Computed values

CdHg2S3 (Cc), (010) surface, 18.6 Å film | HLE16 | electron affinity: 5.7 eV
alpha-GeTe (R3m), germanium-site iron, 12.5% Fe doping | HSE (remark: doubtful) | calculated widest gap near the Fermi level: 0.387 eV [experiment: undoped GeTe (distorted rock salt, R3m): band gap = 0.6 eV]
Sc₄Rh₈TlInAl₂ (I4/mmm) | HSE | formation energy: -1.2 eV per atom
CdAlCl₄ (P1̄), atomically thin sheet, 2 layers thick | r2SCAN+D3(BJ) | calculated smallest direct gap: 3.735 eV
Hf₄PtS₁₀ (C2/m), atomically thin sheet, 1-layer | N12-SX | calculated smallest direct gap: 2.227 eV
ZnInAsTe (R3m) | GGA-PBEsol | shear modulus (Hill average): 24.59 GPa | Young's modulus (Hill average): 63.77 GPa | elastic constant C11: 91.74 GPa | elastic constant C12: 35.90 GPa | elastic constant C13: 29.74 GPa
Y₂Cu₂GeSn(112̄0) (P3m1), 8.7 Å thick | HSE (remark: doubtful: it includes the strain energy of another functional's geometry) | surface energy: 1.4 J/m²
In₅GaN₅Sb (P3m1), neutral nitrogen vacancy (site 2 of 5), calculated in a cell of 36 atoms | mBEEF | density of states within about 0.4 eV of the Fermi level: 0.156 states/eV per atom
SnGeTe₂ (Cmcm) | vdW-DF | formation energy: -0.2 eV per atom
B₄P₃As(112̄0) (P3m1), 8.1 Å thick | DFT-LDA | electron affinity: 4.8 eV
Zr₄N₃ (I4/mmm) | GGA-PBEsol | density of states within about 0.4 eV of the Fermi level: 0.477 states/eV per atom
Ti₇Al (Fm3̄m), neutral titanium vacancy (next to 12 Ti), 32-atom cell, Al-rich growth conditions | GGA-PBEsol | formation energy: 1.7 eV
TaNbWSi₆ (Fmm2) | mBEEF | density of states within about 0.2 eV of the Fermi level: 0.261 states/eV per atom
Y₄HfN₅ (I4/m), nitrogen-site phosphorus (next to 2 Hf and 4 Y), on 1 of 15 sublattice sites | BEEF-vdW | substitution energy: 2.0 eV
Ba₂Zn₂SiSn (P6̄m2) | PET-OMAD-S (machine-learned potential) | formation energy: -0.4 eV per atom
chalcopyrite ZnSnN₂ | AM05 | calculated gap between filled and empty levels: 0.111 eV
Ti₆Sn₂O (Fm3̄m) | r²SCAN | lattice constant a: 8.324 Å | density: 6.226 g/cm³ | mean distance to the nearest neighbour: 2.317 Å | shortest distance between two atoms: 2.138 Å
WAl (P4/nmm) | r2SCAN+SOC | volume: 15 Å³ per atom
Ca₄AuAgN₂ (Amm2) | DFT-LDA | calculated band gap: 0.0 eV
Sc₂SbSe (R3̄m) | GGA-PBEsol (remark: without LO-TO splitting) | highest zone-center phonon frequency: 244 cm⁻¹
orthorhombic MgSiO₃ perovskite, oxygen-site carbon (4-fold site), on 1 of 24 sublattice sites | DD-r2SCANH | calculated widest gap near the Fermi level: 5.213 eV | calculated gap between filled and empty levels: 5.213 eV | net spin moment of the cell: 2 μB | largest spin moment on one atom: 1.073 μB [experiment: undoped MgSiO3 (enstatite, Pbca): band gap = 8.8 eV (300 K, normal-incidence specular reflectance)]
La₃Y₅S₈ (R3̄m), sulfur-site selenium (next to 2 La and 4 Y), on 1 of 16 sublattice sites | r²SCAN | substitution energy: 0.5 eV
Cu₂ZnBr₄ (P4̄2m) | DFT-LDA | calculated band gap: 1.0 eV
Co₄Pt₅Zn(110) (P4/mmm), 5.7 Å thick | r2SCAN+rVV10 | density of states within about 0.2 eV of the Fermi level: 0.720 states/eV per atom | largest spin moment on one atom: 2.279 μB